Calculated properties

YNiF6 [P42/mcm] by r²SCAN → largest spin moment on one atom 2.230 μB
MnCl2 [C2/m], +4.5% shear strain between [010] and [100] by r²SCAN → largest spin moment on one atom 4.412 μB
MnPd2Al [I4/mmm] by HSE (remark: not the ground state) → largest spin moment on one atom 4.297 μB [experiment: MnPd2Al (cubic, Pm-3m): ordered moment = 4.4 μB (for Mn, 4.2 K)]
FeCo2NiB4 [Pm], at 4 GPa by DFT-LDA → largest spin moment on one atom 0.000 μB
Fe₂Rh₃B₂C₂ [P6₃/mmc] by GGA-PBE → largest spin moment on one atom 0.370 μB
gold chromium sulfide AuCrS₂ [P3̄m1] by r²SCAN → largest spin moment on one atom 3.068 μB
hafnium zirconium vanadium selenide Hf₂ZrVSe₈ [P3̄m1] by HSEsol → largest spin moment on one atom 1.380 μB
Na4FeO3 [Cc], spins ferromagnetic by mBJ → largest spin moment on one atom 3.527 μB
europium osmium silicide EuOs₂Si₂ [Fddd] by PBE+U → largest spin moment on one atom 6.700 μB
sidorenkite (Na₃MnCPO₇) by PBE0 → largest spin moment on one atom 4.596 μB
W₂NiBP₂ [C2/m] by GGA-PBE → largest spin moment on one atom 0.000 μB
rock salt GdN by PBEsol+D3 → largest spin moment on one atom 7.138 μB [experiment: GdN (Fm-3m): ordered moment = 7 μB (film, 79.4 nm, for Gd, SQUID saturation magnetisation)]
Cd₃MnAs₂I₂ [P3m1], uniaxial [11̄00] strain of +2% by HSE → largest spin moment on one atom 4.459 μB
SrFeCO₂ [P4/mmm], collinear AFM, moments changing sign from one (100) plane to the next by HSE → largest spin moment on one atom 3.194 μB
Sr-Co-Zn-Al compound SrCoZn₂Al₂ [Pmma] by GGA-PBE → largest spin moment on one atom 0.000 μB
sodium manganese ruthenium oxide NaMn₃Ru₄O₁₂ [Im3̄] by r²SCAN → largest spin moment on one atom 3.860 μB